{"compound": "intermetallic CaZn5", "space_group": "P6/mmm", "system": "at the lattice parameters of CaPt5", "method": "DFT-PBEsol", "density of states within about 0.2 eV of the Fermi level [states/eV per atom]": 0.395}
{"compound": "MgGa2GeN4", "space_group": "I-4", "system": "biaxially strained by -1.5% in the (110) plane", "method": "DFT-PBEsol", "energy relative to the unstrained cell [meV/atom]": 6.160, "mean in-plane stress, positive in tension [GPa]": -5.761}
{"compound": "rutile titanium dioxide", "space_group": "P4_2/mnm", "method": "AM05", "remark": "doubtful", "mean electron mass [m_e]": 0.81, "experimental value": "TiO2 (anatase, I41/amd): electron mass 1 m_e (smallest effective mass, slightly oxygen-deficient)"}
{"compound": "MgCdZnO3", "space_group": "P3m1", "system": "+3% uniaxial strain along [0001]", "method": "DFT-PBE", "volume [Å³/atom]": 13.9}
{"compound": "WSe3", "space_group": "P21/c", "method": "DFT-PBEsol", "mean distance from the Se site to its first shell of neighbours [Å]": 2.455}
{"compound": "ordered Zr0.5Ti0.5Br1.5Cl1.5", "space_group": "P31m", "system": "biaxially strained by +1% in the (0001) plane", "method": "PBE+D3(BJ)", "lattice constant a [Å]": 6.577, "lattice constant c [Å]": 5.958, "density [g/cm³]": 3.609, "mean distance to the nearest neighbour [Å]": 2.511, "shortest distance from Zr to its first shell of neighbours [Å]": 2.513, "longest distance from Zr to its first shell of neighbours [Å]": 3.020}
{"compound": "MoSiC2", "space_group": "P-4m2", "method": "SCAN", "volume [Å³/atom]": 11.7}
{"compound": "ScCdInO4", "space_group": "R3m", "system": "at 7.5 GPa", "method": "DFT-HSE06", "computed band gap [eV]": 2.86}
{"compound": "ordered Sn0.5Ge0.5Pb3", "space_group": "P-42m", "system": "6 GPa", "method": "DFT-r2SCAN", "density of states within about 0.2 eV of the Fermi level [states/eV per atom]": 0.151}
{"compound": "ordered In0.5Ga0.5P", "space_group": "P-4m2", "system": "at the lattice parameters of InGaAs2", "method": "DFT (LDA)", "lowest optical phonon at the zone centre (negative if imaginary) [cm⁻¹]": 83.73}
{"compound": "GeSiO4", "space_group": "P63", "system": "+3% uniaxial strain along [0001]", "method": "DFT-PBEsol", "hole mass (harmonic mean over directions) [m_e]": 2.088, "energy relative to the unstrained cell [meV/atom]": 8.149, "uniaxial stress, positive in tension [GPa]": 5.402}
{"compound": "18H-silicon carbide", "method": "GFN1-xTB (tight binding)", "computed band gap [eV]": 2.31, "experimental value": "SiC (4H, P63mc): band gap 3.26 eV (below 5 K)"}
{"compound": "ordered Ta0.8Nb0.2C", "space_group": "R-3m", "method": "PET-OMat-S (machine-learned potential)", "lowest optical phonon at the zone centre (negative if imaginary) [cm⁻¹]": 78.20}
{"compound": "Sn2GeSi5", "space_group": "Cmm2", "method": "MACE-MPA-0 (machine-learned potential)", "shear modulus (Hill average) [GPa]": 30.25, "Young's modulus (Hill average) [GPa]": 79.23, "Poisson's ratio (Hill average)": 0.310, "Vickers hardness (empirical estimate) [GPa]": 4.567, "longitudinal speed of sound in a polycrystal [km/s]": 5.326, "transverse speed of sound in a polycrystal [km/s]": 2.797}
{"compound": "HfSiC2", "space_group": "Cm", "method": "DFT (LDA)", "energy of formation [eV/atom]": -0.13}
{"compound": "barium calcium tungstate (Ba2CaWO6)", "space_group": "I4/m", "system": "biaxially strained by +1.2% in the (110) plane", "method": "GLLB-SC", "remark": "doubtful", "hole mass (harmonic mean over directions) [m_e]": 8.279}
{"compound": "Ta3W2C5 (tantalum tungsten carbide)", "space_group": "C2/m", "method": "DFT-PBEsol", "energy of formation [eV/atom]": -0.34}
{"compound": "PdPt3O3Te", "space_group": "Pm", "method": "DFT-PBEsol", "shear modulus (Hill average) [GPa]": 15.12, "Young's modulus (Hill average) [GPa]": 43.71}
{"compound": "2H-tin disulfide", "space_group": "P-3m1", "method": "PET-OMat-S+D3(BJ) (machine-learned potential)", "volume [Å³/atom]": 22.6}
{"compound": "EuCd2As2 (europium cadmium arsenide)", "space_group": "P-3m1", "method": "LDA (VWN)", "net moment [μB/atom]": 1.39, "experimental value": "saturation moment per atom 1.42 μB (trigonal layered, in a saturating field, 2 K, SQUID magnetisation)"}
{"compound": "ordered InGa0.5Al0.5O3", "space_group": "R3", "method": "SevenNet-0 (machine-learned potential)", "shear modulus (Hill average) [GPa]": 69.16, "Young's modulus (Hill average) [GPa]": 183.1, "elastic constant C11 [GPa]": 293.9, "elastic constant C12 [GPa]": 142.0, "elastic constant C13 [GPa]": 109.5, "elastic constant C33 [GPa]": 258.9}
{"compound": "BaPbZr2O6 (barium lead zirconium oxide)", "space_group": "Cm", "system": "biaxially strained by -2.25% in the (100) plane, cell otherwise fixed", "method": "SevenNet-l3i5 (machine-learned potential)", "energy relative to the unstrained cell [meV/atom]": 16.42, "mean in-plane stress, positive in tension [GPa]": -8.070}
{"compound": "lead iron tantalate (Pb2FeTaO6)", "space_group": "P4/mmm", "system": "biaxially strained by +0.8% in the (001) plane", "method": "DFT-r2SCAN", "remark": "not the ground state", "density of states within about 0.2 eV of the Fermi level [states/eV per atom]": 0.068, "spin polarisation near the Fermi level [%]": -42.16, "largest spin moment on one atom [μB]": 3.904, "experimental value": "unstrained Pb2FeTaO6 (alloy, R3m): ordered moment 3.08 μB (for Fe, 10 K, neutron powder diffraction)"}
{"compound": "wurtzite mercury telluride", "space_group": "P6_3mc", "system": "at the lattice parameters of CdTe", "method": "PET-MAD-S 1.6+D3(BJ) (machine-learned potential)", "shear modulus (Hill average) [GPa]": 12.96, "Young's modulus (Hill average) [GPa]": 35.43, "elastic constant C11 [GPa]": 63.20, "elastic constant C12 [GPa]": 39.09, "elastic constant C13 [GPa]": 29.53, "elastic constant C33 [GPa]": 78.20, "experimental value": "unstrained HgTe (F-43m): shear modulus 14.7 GPa, Young's modulus 39.4 GPa (290 K, Hill average from single-crystal stiffnesses)"}